Calculated properties

Crystal; Space group; System; Functional; Remark; Result; measured
Na3HF2(001) slab; C2/m; 6.3-Å-thick slab; LDA; -; EA 1.0 eV; -
hexagonal La2O3(0001) slab; -; 6.2-Å-thick slab; PBE0@PBE; -; calculated Eg 6.1 eV; bulk La2O3 (P-3m1): band gap 5.5 eV (optical edge)
TiRuSi(001) slab; Pnma; 7.2-Å-thick slab; PBE; -; density of states N(E) averaged over approximately EF ± 0.2 eV 1.085 states/eV per atom; -
YSc2InN4; I-4m2; C substituting for N (next to 2 In, 3 Sc and 1 Y), 1 in 16; revPBE; doubtful; "total spin moment per cell 0.481 μB; largest on-site spin moment 0.183 μB"; -